Simulation summary

Task: estimate the GGA-PBEsol result for La4TiCAs4 [P-6m2] (at 2 GPa) (remark: doubtful).
Answer: density of states within about 0.2 eV of the Fermi level 0.331 states/eV per atom

Q: What does GGA-PBEsol give for NbZr<sub>2</sub>HfO<sub>8</sub> [P-4m2] (+1.5% biaxial strain in the (110) plane) (remark: doubtful)?
A: The density of states within about 0.4 eV of the Fermi level is 0.254 states/eV per atom.

Q: What does GGA-PBEsol give for gallium arsenide [P6<sub>3</sub>/mmc]?
A: The formation energy is -0.03 eV per atom.
As measured, GaAs (F-43m) has a formation enthalpy of -71 kJ/mol (298 K).

Q: What does PBE+D3(BJ) give for CuAu-ordered GaAlAs2 [P-4m2] (-1% uniaxial strain along [001])?
A: The energy relative to the unstrained cell is 0.522 meV/atom and the uniaxial stress, positive in tension is -0.731 GPa.

Task: estimate the GGA-PBEsol result for a two-dimensional structure of platinum diselenide (-0.75% biaxial strain in its plane).
Answer: energy relative to the unstrained cell 1.605 meV/atom and mean in-plane stress, positive in tension -0.727 N/m

Q: What does DFT-LDA give for Ni<sub>9</sub>PtFe<sub>2</sub> [P4/mmm] (remark: doubtful: it includes the strain energy of another functional's geometry)?
A: The formation energy is 0.00 eV per atom.

Q: What does SevenNet-0 (machine-learned potential) give for germanium?
A: The volume is 23.8 Å³ per atom.
Experimentally, it has a volume of 22.63 Å³/atom (diffraction).

Task: estimate the PET-OMat-S (machine-learned potential) result for RuZrVN<sub>3</sub> [P-6].
Answer: formation energy -0.41 eV per atom

Task: estimate the GGA-PBE result for Fe<sub>4</sub>Sc<sub>3</sub>Si<sub>4</sub> [Immm].
Answer: formation energy -0.63 eV per atom

Q: What does GGA-PBEsol give for stishovite (silica) [P4<sub>2</sub>/mnm] (-1.5% uniaxial strain along [100]) (remark: without LO-TO splitting)?
A: The highest zone-center phonon is 934 cm⁻¹.
Experimentally, unstrained SiO2 (P42/mnm) has a highest zone-centre phonon of 966.2 cm⁻¹ (Raman).

Task: estimate the r2SCAN+rVV10 result for GaInSeTe [Fmmm] (+1.5% biaxial strain in the (001) plane).
Answer: computed band gap 0.00 eV

Q: What does EAM (force field) give for Ta<sub>2</sub>Zr [I4/mmm] (-1.5% uniaxial strain along [001])?
A: The energy relative to the unstrained cell is 1.619 meV/atom and the uniaxial stress, positive in tension is -1.776 GPa.

Q: What does GGA-PBE give for SnZr<sub>4</sub>Hf<sub>3</sub> [Pmm2]?
A: The volume is 22.8 Å³ per atom.

Q: What does DFT-LDA give for In2GeSiO7 [Cm] (-1.5% biaxial strain in the (001) plane)?
A: The electron effective mass is 0.30 electron masses.

Task: estimate the PET-OMAD-S (machine-learned potential) result for Pt<sub>2</sub>GeSi [Pmc2<sub>1</sub>] (remark: without LO-TO splitting).
Answer: highest zone-center phonon 381 cm⁻¹

Q: What does GGA-PBE give for W<sub>2</sub>CuTi [R3m] (on the lattice of TiCuAl2)?
A: The computed band gap is 0.00 eV.